Computed values

Ag4 O3 S3 [#1] by GW (G0W0 from HSE06) (remark: doubtful) → calculated band gap 0.98 eV
Zn3V2O8 (trizinc divanadate) [#2], at 5 GPa by optB88-vdW+U → calculated band gap 3.00 eV; vs experiment: Zn3V2O8 (Cmce) at ambient pressure: band gap = 2.96 eV (powder, UV-vis absorption edge with integrating sphere)
Cs3Rb5Te4 [Pm] by r²SCAN → calculated band gap 2.18 eV
KRbGeAs2 [Ima2] by evGW0@r2SCAN → calculated band gap 2.00 eV
Mo3 Ta4 W2 [#164] by WC → calculated band gap 0.00 eV
chalcopyrite-type CuPN2, +2.4% uniaxial strain along [001] by TM → calculated band gap 1.90 eV
SrZn2PbTeSe3 [Pm] by GW (G0W0 from HSE06) → calculated band gap 2.34 eV
Cu1 Li5 O4 [#12] by mBJ → calculated band gap 2.37 eV
In3GaAsSb3 [Pm] by SOGGA → calculated band gap 0.00 eV
Ga4 In1 Sb5 [#160], at 1.5 GPa by HSE12s → calculated band gap 0.67 eV
Ag2PbS3 [Cmc21], on the lattice of Ag2GeS3 by HSE → calculated band gap 0.00 eV
Tl3VS4 (thallium vanadium sulfide) [#217] by r2SCAN+SOC → calculated band gap 2.15 eV; vs experiment: band gap = 1.76 eV (cubic, photoconductivity)
Ta2O5 [Pmmn], +1.6% biaxial strain in the (100) plane by DD-r2SCANH → calculated band gap 4.84 eV; vs experiment: unstrained Ta2O5 (phase not stated): band gap = 3.9 eV
Ge2 La2 Se1 [#166], +2.25% shear strain between [0001] and [11-20] by HSE → calculated band gap 0.00 eV
LuScCu4O8 [I-4] by r²SCAN → calculated band gap 0.00 eV
Al1 N5 Sc2 Y2 [#160], -2% uniaxial strain along [1-100] by evGW0@r2SCAN → calculated band gap 0.81 eV